First-principles data

According to PBE, HfZr<sub>2</sub>CN<sub>2</sub> (space group P3m1, #156) (-2% biaxial strain in the (11-20) plane) has a density of states within about 0.2 eV of the Fermi energy of 0.284 states/eV per atom, a strain energy per atom of 16.57 meV/atom and an avg. in-plane stress (+ = tension) of -11.04 GPa.

At the PBE+U level, Ca<sub>2</sub>NiB<sub>6</sub>O<sub>12</sub> (space group R-3, #148) shows a total magnetic moment per atom of 0.10 μ_B/atom.

At the PBEsol level, CoCu (space group P63/mmc) (+1.5% biaxial strain in the (0001) plane, other dimensions held) shows a total magnetic moment per atom of 0.78 μ_B/atom.

In experiments on MgGeO3 (phase not stated), the formation enthalpy is -1208.3 kJ/mol (298 K). According to RPBE, post-perovskite MgGeO<sub>3</sub> (space group Cmcm, #63) (remark: doubtful: it includes the strain energy of another functional's geometry) has a heat of formation of -1.78 eV per atom.

According to r2SCAN, the W-Pt compound WPt (space group Pmma, #51) has a volume of 15.3 Å^3/atom.

According to PBE, a two-dimensional (2D) nanosheet of AlPN<sub>2</sub> (+0.8% biaxial strain in its plane) (remark: doubtful) has a harmonic mean of the directional hole effective masses of 1.580 m_0.

At the PBEsol level, BeCdSeTe (space group Amm2, #38) shows a heat of formation of -0.16 eV per atom.

According to SevenNet-l3i5 (machine-learned potential), the V-Mn compound VMn<sub>2</sub> (space group P6<sub>3</sub>/mmc, #194) has a bulk modulus of 243 GPa.

According to RPBE, CdHgSeTe (space group R3m, #160) has a volume of 34.6 Å^3/atom.

At the PBE level, lutetium bismuth iron oxide (LuBi<sub>2</sub>FeO<sub>6</sub>) (space group R3, #146) shows a total magnetic moment per atom of 0.50 μ_B/atom.

According to PBE, magnesium cadmium tin oxide (MgCd<sub>2</sub>SnO<sub>4</sub>) (space group Amm2, #38) has a calculated direct gap E<sub>g</sub>,dir of 0.860 eV.

When SrC2 (C2/c) is measured, a = 7.045, b = 4.468, c = 7.684 Å (powder X-ray diffraction, on the paper's own axes). When unstrained SrC2 (I4/mmm) is measured, the density is 3.26 g/cm³ (X-ray density). At the PBE level, SrC2-II (space group C2/c) (-3% uniaxial strain along [001]) shows a lattice parameter along the a axis of 7.067 angstrom, a b-axis lattice constant of 4.551 angstrom, a c-axis lattice parameter of 7.658 angstrom, a calculated density of 3.169 g/cc, a ⟨d<sub>NN</sub>⟩ of 1.760 angstrom and a minimum distance from Sr to its nearest neighbors of 2.759 angstrom.

At the PBEsol level, Zn<sub>2</sub>GeSiN<sub>4</sub> (space group P2<sub>1</sub>, #4) (-3% biaxial strain in the (001) plane) shows a volume of 10.4 Å^3/atom.

At the PBE+D3(BJ) level, SnReS3Se (space group P3m1) (+1.5% biaxial strain in the (0001) plane) shows a lattice parameter along the a axis of 3.497 angstrom, a c-axis lattice parameter of 23.44 angstrom, a calculated density of 6.422 g/cc, a ⟨d<sub>NN</sub>⟩ of 2.533 angstrom, a minimum distance from S to its nearest neighbors of 2.431 angstrom and a first-shell S bond distance (max.) of 2.603 angstrom.

At the optB88-vdW level, gallium antimonide (GaSb) (space group I-4m2, #119) (at 1 GPa) shows a volume of 24.9 Å^3/atom.

According to GFN1-xTB (tight binding), NbTiReWS<sub>8</sub> (space group Pmm2, #25) (remark: doubtful: it relaxed to a cell whose proportions differ from the given one's by over 8%; without LO-TO splitting) has a highest-frequency Γ mode without LO–TO splitting of 392 cm⁻¹.

According to PBEsol, ZrSn2PtS8 (space group C2/m) (remark: doubtful) has a harmonic mean of the directional hole effective masses of 0.904 m_0.

At the CHGNet 0.3.0+D3(BJ) (machine-learned potential) level, Ba2TiSnO6 (space group P4/mmm) (+1% biaxial strain in the (001) plane) shows a volume of 13.8 Å^3/atom.

At the PBEsol level, indium gallium aluminum arsenide (InGa<sub>2</sub>AlAs<sub>4</sub>) (space group Cm, #8) shows a volume of 24.1 Å^3/atom.

According to PBEsol, strontium cobalt zirconium oxide (SrCo<sub>2</sub>ZrO<sub>6</sub>) (space group P4/mmm, #123) (at 3 GPa) has a lattice parameter along the a axis of 3.631 angstrom, a c-axis lattice parameter of 7.495 angstrom, a calculated density of 6.598 g/cc, a ⟨d<sub>NN</sub>⟩ of 1.978 angstrom, a minimum distance from O to its nearest neighbors of 1.847 angstrom and a first-shell O bond distance (max.) of 1.874 angstrom.

According to PBEsol, Sr<sub>3</sub>Ru<sub>2</sub>O<sub>5</sub>Br<sub>2</sub> (space group I4/mmm, #139) (+3% biaxial strain in the (001) plane) has an ε<sub>zz</sub> (z normal to the (001) plane) of -6.254 %.

According to PBEsol, ordered Mg<sub>0.2</sub>Cd<sub>0.8</sub>S (space group I-4, #82) has a m<sub>e</sub>* of 0.15 m_0.

According to PBE, Ga<sub>2</sub>B<sub>2</sub>N<sub>3</sub>P (space group P3m1, #156) has a calculated direct gap E<sub>g</sub>,dir of 0.878 eV.

At the PBE+U level, cesium potassium vanadium fluoride (CsK<sub>2</sub>VF<sub>7</sub>) (space group P4/mbm, #127) shows a heat of formation of -3.13 eV per atom.

At the rigid-ion Morse (force field) level, cobalt zinc oxide (CoZnO<sub>2</sub>) (space group R-3m, #166) (started as R-3m) shows a ΔE (vs. P3m1 phase) of -66.52 meV/atom.

According to r²SCAN+D3(BJ), the Li-Ag compound Li<sub>3</sub>Ag (space group Fm-3m, #225) has a density of states within about 0.2 eV of the Fermi energy of 0.340 states/eV per atom, an average Fermi velocity of 8.201 10⁵ m/s, a Hill shear modulus of 8.14 GPa, a Hill-averaged Young's modulus of 22.30 GPa, a single-crystal elastic constant C11 of 30.21 GPa and a single-crystal elastic constant C12 of 27.55 GPa.

At the PBEsol level, the In-Sn compound In<sub>5</sub>Sn (space group R32, #155) (+1% biaxial strain in the (0001) plane) shows a volume of 26.1 Å^3/atom.

In experiments on BiFeO3 (R3c) at ambient pressure, the density is 8.4 g/cm³. In experiments on BiFeO3 (rhombohedral perovskite, R3c) at ambient pressure, a = 5.574, c = 13.858 Å (powder, calcined at 860 C, multiphase sample, XRD Rietveld). At the r2SCAN level, rhombohedral BiFeO<sub>3</sub> (space group R3c, #161) (at 2 GPa) shows a lattice parameter along the a axis of 5.553 angstrom, a c-axis lattice parameter of 13.71 angstrom, a calculated density of 8.513 g/cc, a ⟨d<sub>NN</sub>⟩ of 2.014 angstrom, a minimum distance from Bi to its nearest neighbors of 2.297 angstrom and a first-shell Bi bond distance (max.) of 2.468 angstrom.

At the PET-MAD-S 1.6 (machine-learned potential) level, a two-dimensional (2D) nanosheet of thallium gallium sulfide (TlGaS<sub>2</sub>) shows a lowest ω<sub>opt</sub>(Γ) (< 0 if imaginary) of 47.00 cm⁻¹.

According to LDA, barium lead hafnium oxide (BaPbHf<sub>2</sub>O<sub>6</sub>) (space group P4/mmm, #123) has a volume of 13.6 Å^3/atom.

At the LDA level, rubidium chromium oxide (Rb<sub>2</sub>Cr<sub>2</sub>O<sub>7</sub>) (space group C2/c, #15) (-3% uniaxial strain along [010]) shows a calculated bandgap energy of 2.65 eV.

At the PBEsol level, tantalum arsenide (TaAs<sub>2</sub>) (space group I4/mmm, #139) shows a calculated bandgap energy of 0.00 eV.